Formula & Symmetry & Case & Method & Remark & Result & measured \\
\hline
Nb2MnCoSb2 & R3m & +1.5% uniaxial strain along [11-20] & SevenNet-0 (machine-learned potential) & - & energy difference ΔE with respect to the unstrained lattice 0.941 meV per atom; uniaxial stress σ (positive in tension) 1.016 GPa & - \\
face-centered cubic iridium & - & - & GGA-PBE & - & incompressibility 351 GPa & bulk modulus = 373 GPa (fcc, 298 K, from elastic constants) \\
VMoSe₃S & P3m1, #156 & at 1 GPa & PBE+D3(BJ) & - & volume 18.4 A^3/atom & - \\
RbNbWO₆ & Imma, #74 & - & AM05 & - & computed band gap Eg 2.71 eV & - \\
BiCoO₃ (bismuth cobaltate) & R3c, #161 & - & DFT-LDA & - & volume 10.7 A^3/atom & - \\
SnTe (tin monotelluride) & Cmcm, #63 & uniaxial [100] strain of -1% & rev-vdW-DF2 & - & unit-cell parameter a 4.465 Å; cell length b 12.39 Å; unit cell dimension c 4.594 Å; theoretical density 6.438 g/cc; average nearest-neighbor distance 2.947 Å; shortest Te–X distance (X in the first shell) 2.947 Å & unstrained SnTe (cubic, Fm-3m): density = 6.45 g/cm³ \\
Ni & Fm-3m & +2.25% shear strain between [110] and [001] & r²SCAN & - & DOS within ~0.2 eV of EF 1.265 states/eV per atom; Fermi-surface average of vF 3.455 10⁵ m/s; DOS spin polarization near EF -77.41 %; highest spin moment of any atom 0.756 μ_B; energy difference ΔE with respect to the unstrained lattice 2.431 meV per atom; tangential stress 3.178 GPa & unstrained Ni (Fm-3m): ordered moment = 0.62 μB (for Ni, neutron scattering) \\
cubic perovskite calcium tin oxide & Pm3̄m, #221 & - & PET-OMat-S (machine-learned potential) & without LO-TO splitting & highest Γ-point phonon frequency 706 cm⁻¹ & - \\
W₂S₃Te & P3m1, #156 & - & rev-vdW-DF2 & - & volume 19.6 A^3/atom & - \\
BaSrTi₂O₆ (BST 50/50) & Pm, #6 & - & GGA-PBEsol & - & CBM effective mass 0.63 m_0 & - \\
RuNi₂Si & Fm3̄m, #225 & - & MACE-MPA-0 (machine-learned potential) & - & volume 11.9 A^3/atom & - \\
V₄ZrN₅ & R3̄m, #166 & - & PET-OMat-S (machine-learned potential) & - & incompressibility 266 GPa & - \\